Simulation summary

compound; symmetry; system; method; result; experimental value
AgPbSeF; P4/nmm; -; HSE; theoretical smallest direct gap 2.418 eV; -
InGaPSb; Pmm2; -; HSE; theoretical smallest direct gap 0.628 eV; -
ScGaAl₂N₄; Cm, #8; -; HSE; theoretical smallest direct gap 4.564 eV; -
Cl; Cmce; at 2 GPa; HSE06+D3; theoretical smallest direct gap 4.271 eV; -
Ca3SiO; Imma; -2% biaxial strain in the (001) plane; SCAN0; theoretical smallest direct gap 1.185 eV; unstrained Ca3SiO (Imma): band gap 0.87 eV (powder, diffuse reflectance)
K₃GeSe₃; C2/m, #12; -; evGW@r²SCAN; theoretical smallest direct gap 4.149 eV; -
ScSO; Cmce, #64; -; HISS; theoretical smallest direct gap 2.532 eV; -
lutetium orthoaluminate (LuAlO₃); R3̄c, #167; -; HSE; theoretical smallest direct gap 6.969 eV; -
Ba₄O₃F₂; C2/m, #12; -; DD-RSH-CAM; theoretical smallest direct gap 6.402 eV; -
Cd₃Zn₂S₄Te; R3m, #160; -; GW (G₀W₀@r²SCAN); theoretical smallest direct gap 1.359 eV; -
GaB3As3Bi; P3m1; -; B3LYP; theoretical smallest direct gap 0.997 eV; -
HgZn₃Te₄; R3m, #160; -; PBEsol+D3(BJ)+U; theoretical smallest direct gap 0.387 eV; -
Sr₂HfPtO₆; C2/m, #12; +1.5% biaxial strain in the (001) plane; SOGGA11-X; theoretical smallest direct gap 5.847 eV; -
GaAlBP3; P3m1; +1.5% biaxial strain in the (0001) plane, other dimensions held; evGW0@r²SCAN; theoretical smallest direct gap 1.977 eV; -
spinel dimagnesium silicate; -; -; SCAN+rVV10; theoretical smallest direct gap 6.016 eV; Mg2SiO4 (forsterite, Pnma): optical gap 7.5 eV (single crystal, onset of absorption, possibly excitonic, band gap may be higher, optical transmission)
zinc indate (ZnIn₂O₄); R3m, #160; -; HSE06+D3(BJ); theoretical smallest direct gap 2.191 eV; -
H₃F₂; P1, #1; at 3 GPa; HSE06+D3(BJ); theoretical smallest direct gap 10.73 eV; -
Ca₆ZrSe₈; Fm3̄m, #225; at 1 GPa; PBEsol0; theoretical smallest direct gap 3.092 eV; -
zinc-blende SiGe; F-43m; +1.5% shear strain between [001] and [110]; HSE; theoretical smallest direct gap 2.508 eV; -
elemental fluorine (F); P6₃/m, #176; at 2 GPa; PBEsol+D3(BJ); theoretical smallest direct gap 3.070 eV; -
Hf₂Pt₂TlSb; I4̄2d, #122; on the lattice of Hf2Pt2AlSb; HSE; theoretical smallest direct gap 1.158 eV; -
B₅P₃Sb₂; R3m, #160; +2% biaxial strain in the (0001) plane; HSE; "theoretical smallest direct gap 1.634 eV; energy relative to the unstrained cell 12.01 meV/atom; mean in-plane stress, positive in tension 6.592 GPa"; -
Zn₂In₃GaO₈; R3̄m, #166; -; HSE; theoretical smallest direct gap 3.147 eV; -
Cs2MgH4; I4/mmm; -1.6% uniaxial strain along [100]; GLLB-SC; theoretical smallest direct gap 6.590 eV; -
lanthanum indium oxide (LaInO₃); P6₃/mmc, #194; -; r²SCANh; theoretical smallest direct gap 3.793 eV; -
galena (lead sulphide); Fm3̄m, #225; -; r²SCAN; theoretical smallest direct gap 0.641 eV; smallest direct gap 0.41 eV (rocksalt, 300 K)
GaAl₂As₂Sb; Imm2, #44; +1.2% biaxial strain in the (010) plane; BEEF-vdW; theoretical smallest direct gap 0.782 eV; -
Sn₂F₃I; Cmcm, #63; -; HSE; theoretical smallest direct gap 3.450 eV; -
Pb₆HfO₈; Fm3̄m, #225; -; evGW0@r²SCAN; theoretical smallest direct gap 0.333 eV; -
ZrS2Br2; C2/m; +2% biaxial strain in the (001) plane, other dimensions held; PBE0-1/3; theoretical smallest direct gap 3.719 eV; -
ZrTiGeS₆; P3m1, #156; -; evGW0@r²SCAN; theoretical smallest direct gap 1.861 eV; -
Ba₂SH₂; P3̄m1, #164; at 8 GPa; GGA-PBEsol; theoretical smallest direct gap 1.757 eV; -